monoclinic silver silicide (Ag₆Si) [C2/m] | SG4 | cell volume per atom 16 Å^3/atom
hexagonal intermetallic Zn₆InSn [P-6m2] | AM05 | cell volume per atom 17 Å^3/atom
wurtzite indium(III) antimonide [P6₃mc], -0.75% uniaxial strain along [0001] | PET-OMat-S (machine-learned potential) | cell volume per atom 36 Å^3/atom [lab value: unstrained InSb (F-43m): volume = 34.12 Å³/atom (diffraction)]
wurtzite cadmium(II) oxide [P6₃mc] | r²SCAN | cell volume per atom 16 Å^3/atom [lab value: CdO (Fm-3m): volume = 12.95 Å³/atom (diffraction)]
trigonal Al₈P₄As₃Sb [P3m1] | GGA-PBEsol | cell volume per atom 22 Å^3/atom
tetragonal intermetallic Al₂Pt [I4/mcm] | PET-OMat-S (machine-learned potential) | cell volume per atom 16 Å^3/atom [lab value: Al2Pt (Fm-3m): volume = 17.20 Å³/atom (diffraction)]
orthorhombic intermetallic VMo₃ [Immm] | PET-MAD-S 1.6 (machine-learned potential) | cell volume per atom 15 Å^3/atom
orthorhombic SiSSe [Ima2], +1% biaxial strain in the (010) plane | PET-OMAD-S+D3(BJ) (machine-learned potential) (remark: doubtful: it relaxed to a cell whose proportions differ from the given one's by over 8%) | cell volume per atom 24 Å^3/atom
orthorhombic ZrSi₂C₃ [Imm2], -3% uniaxial strain along [010] | r²SCAN | cell volume per atom 12 Å^3/atom
tetragonal trilithium niobate [I4/mmm], at 3 GPa | r²SCAN | cell volume per atom 9 Å^3/atom [lab value: Li3NbO4 (C2/m) at ambient pressure: volume = 9.39 Å³/atom (20 K, diffraction)]
rhombohedral calcium lanthanum tantalum oxide (Ca₂LaTaO₆) [R-3] | r2SCAN+rVV10 | cell volume per atom 14 Å^3/atom
pyrite-type SiN₂, -2% uniaxial strain along [111] | r2SCAN+D3(BJ) | cell volume per atom 7 Å^3/atom
Cu2SnTe3 [Imm2], +0.8% biaxial strain in the (001) plane | HSE | cell volume per atom 29 Å^3/atom
cubic intermetallic Zr₆InZn [Pm-3] | SevenNet-l3i5 (machine-learned potential) | cell volume per atom 22 Å^3/atom
orthorhombic InGaNSb [Pmn2₁] | PET-OMat-S (machine-learned potential) (remark: doubtful: it relaxed to a cell whose proportions differ from the given one's by over 8%) | cell volume per atom 21 Å^3/atom
monoclinic intermetallic Hf₂ZrIr₆Pt₃ [C2/m], +1.5% biaxial strain in the (001) plane | HSEsol | cell volume per atom 15 Å^3/atom
orthorhombic In₂Al₂NP₃ [Pmm2], +3% uniaxial strain along [010] | GFN1-xTB (tight binding) | cell volume per atom 21 Å^3/atom
monoclinic magnesium cadmium oxide (Mg₃CdO₄) [C2/m] | GGA-PBEsol | cell volume per atom 10 Å^3/atom
hexagonal intermetallic Sc₂ZrAl₆ [P6/mmm] | revTPSS | cell volume per atom 18 Å^3/atom
GaSeF [C2/m] | rVV10 | cell volume per atom 20 Å^3/atom
rhombohedral palladium gold oxide (PdAuO₂) [R-3m] | GGA-PBEsol | cell volume per atom 14 Å^3/atom
orthorhombic Ni₄SiGe [Imma] | GGA-PBEsol | cell volume per atom 12 Å^3/atom
tetragonal tantalum niobium silicide (TaNb₅Si₂) [P-4m2] | r2SCAN+D3(BJ)-ATM+SOC | cell volume per atom 16 Å^3/atom
trigonal Ti₃SSe₃Te₂ [P3m1] | rev-vdW-DF2 | cell volume per atom 23 Å^3/atom
monoclinic magnesium lead iodide (MgPb₂I₆) [C2/m], -1.5% uniaxial strain along [010] | PET-MAD-S 1.6+D3(BJ) (machine-learned potential) | cell volume per atom 40 Å^3/atom
trigonal B₂AsP [P3m1], 2 + 2 superlattice | PET-MAD-S 1.6 (machine-learned potential) | cell volume per atom 13 Å^3/atom
Li3Te2 [P-3m1] | PBEsol+D3(BJ) | cell volume per atom 21 Å^3/atom
trigonal Pb₂SnS₂Te [P-3m1] | r2SCAN-L | cell volume per atom 29 Å^3/atom
trigonal TaSn₃S₄Se₄ [P3m1] | HSE06+D3(BJ) | cell volume per atom 22 Å^3/atom
orthorhombic Al₃BP₄ [Pmm2] | GGA-PBEsol | cell volume per atom 18 Å^3/atom
tetragonal strontium rhodium silicide (SrRhSi₆) [P4/mmm] | GGA-PBEsol | cell volume per atom 17 Å^3/atom
hafnium indium carbide MAX phase [P6₃/mmc], at 12 GPa | MS0 | cell volume per atom 16 Å^3/atom